Computed values

Formula & Space group & Functional & V/N [Å^3/atom] & measured \\
\hline
CoGaGe₂ & Cmcm & DFT-PBEsol & 14.7 & - \\
Mg₃Nb₂O₈ & C2/c & DFT-r2SCAN & 11.0 & - \\
Hf₃Ge₂ & P4/mbm & DFT-r2SCAN & 18.8 & - \\
NaInTe₂ & I4/mcm & r²SCAN+rVV10 & 30.8 & volume = 31.53 Å³/atom (diffraction) \\
Fe11Ti5O24 & P1 & DFT-HSE06 & 10.3 & - \\
CaMgPd & Pnma & DFT-r2SCAN & 22.4 & - \\
Ca₄FeZr₄Ge₇O₂₈ & P1 & DFT-r2SCAN & 13.5 & - \\
Ca2SiSe4 & Pnma & DFT-r2SCAN & 28.4 & - \\
Cu₄Al₃ & Pm & DFT-r2SCAN & 13.3 & - \\
KAgSn3 & I4mm & DFT-r2SCAN & 28.8 & - \\
Ba₂₄RuV₇O₄₀ & I4̄m2 & r²SCAN+U & 17.5 & - \\
SrMg2O3 & Immm & PBE0 & 12.2 & - \\
Sc₂FeSi₂ & C2/m & DFT-r2SCAN & 16.5 & - \\
B1 PbSe & - & r²SCAN+rVV10 & 28.9 & volume = 28.67 Å³/atom (298 K, diffraction) \\
Sc₇V₉O₂₄ & P1 & DFT-r2SCAN & 11.0 & - \\
CaAu₄Sn₁₂ & Im3̄ & DFT-r2SCAN & 26.2 & - \\